Simulation summary

TiPd3Au2 [Cmmm] / DFT-PBEsol (remark: without LO-TO splitting) / highest Γ-point phonon frequency: 228 cm-1
Rb2VSeCl5 [I4mm] / PET-MAD-S 1.6 (machine-learned potential) / isotropic shear modulus μ (Hill approximation): 9.82 GPa / Hill-averaged Young's modulus: 24.80 GPa / single-crystal elastic constant C11: 33.22 GPa / single-crystal elastic constant C12: 9.74 GPa / single-crystal elastic constant C13: 12.01 GPa / single-crystal elastic constant C33: 23.81 GPa
intermetallic Hf6CoGa2 [P-62m], at 16 GPa / OFR2 / average DOS within approximately ±0.2 eV of the Fermi level: 0.988 states/eV per atom
Ba2AlO3Br [P4/nmm] / DFT-PBEsol / mean atomic volume: 18.0 Å^3/atom
InMnVF6 (indium manganese vanadium fluoride) [P-31c] / WC / maximum spin magnetic moment on a single atom: 4.401 Bohr magnetons
Lu5SbBi4 [I4/m], on the lattice of Y5SbBi4 / hybrid DFT (HSE06) / average DOS within approximately ±0.2 eV of the Fermi level: 0.087 states/eV per atom
Rb5RhSO2 [P4/mmm] / DFT-PBEsol (remark: doubtful) / electron band mass: 3.70 m₀
antiperovskite Sc3InN [Pm-3m] / rev-vdW-DF2 / mean atomic volume: 17.6 Å^3/atom [expt.: volume = 17.60 Å³/atom (diffraction)]
intermetallic CoCu3Al3 [R3m] / EAM (force field) (remark: doubtful: it relaxed to a cell whose proportions differ from the given one's by over 8%) / single-crystal elastic constant C44: 24.95 GPa / VRH Poisson's ratio: 0.360 / v_L (polycrystal): 4.750 km s⁻¹ / transverse elastic wave velocity in the polycrystal: 2.224 km s⁻¹ / Debye temperature from elastic constants: 310.3 K
cyanogen (C2N2) [Pbca] / DFT (LDA) (remark: doubtful: the cell may not be fully relaxed) / direction-averaged hole mass m_h (harmonic mean): 3.572 m₀
Cs2ZnSi [Cmcm] / DFT-PBEsol / formation energy from the elements: -0.02 eV atom⁻¹
Ga5Sb2AsS3 [Pmm2] / DFT-PBEsol / isotropic shear modulus μ (Hill approximation): 21.02 GPa / Hill-averaged Young's modulus: 53.24 GPa / VRH Poisson's ratio: 0.266 / v_L (polycrystal): 3.821 km s⁻¹ / transverse elastic wave velocity in the polycrystal: 2.157 km s⁻¹
intermetallic AuInSn [C2/m] / DFT-PBEsol / average DOS within approximately ±0.2 eV of the Fermi level: 0.437 states/eV per atom
intermetallic TaMoNiAl [F-43m] / DFT (LDA) / average DOS within approximately ±0.2 eV of the Fermi level: 0.497 states/eV per atom / average electron speed at the Fermi level: 2.535 10⁵ m/s
V3SnO8 [P2] / LDA+U / magnetic moment per atom: 0.25 Bohr magnetons per atom
intermetallic FeCoPt [P63/mmc], at 4.5 GPa / PBEsol+SOC / average DOS within approximately ±0.2 eV of the Fermi level: 0.550 states/eV per atom / maximum spin magnetic moment on a single atom: 2.739 Bohr magnetons / largest single-atom μ_orb (magnitude): 0.093 Bohr magnetons